Task: estimate the DFT-r2SCAN result for Ho2Ni2Pb [Cmmm].
Answer: Ho-5d N(EF) per eV per Ho atom 0.52, Ni-3d N(EF) per eV per Ni atom 0.46, Pb-6s N(EF) per eV per Pb atom 0.039 and Pb-6p N(EF) per eV per Pb atom 0.50

Q: What does r2SCAN+rVV10 give for nickel thiocyanate [C2/m]?
A: The B0 is 30 GPa.
As measured, it has a bulk modulus of 15.6 GPa (295 K, neutron powder diffraction to 6.7 kbar).

Task: estimate the DFT-r2SCAN result for La₄Zn₂N [C2/m].
Answer: number of electrons in occupied 5d states per La atom 2.2, La 5d-band center vs. EF (occupied states) -1.40 eV, number of electrons in occupied 4f states per La atom 0.1, La 4f-band center vs. EF (occupied states) -1.45 eV, number of electrons in occupied 3d states per Zn atom 9.9 and Zn 3d-band center vs. EF (occupied states) -7.14 eV

Task: estimate the DFT-r2SCAN result for Ba₃YB₉O₁₈ [P6₃/m].
Answer: splitting of the top two valence bands 0.00 eV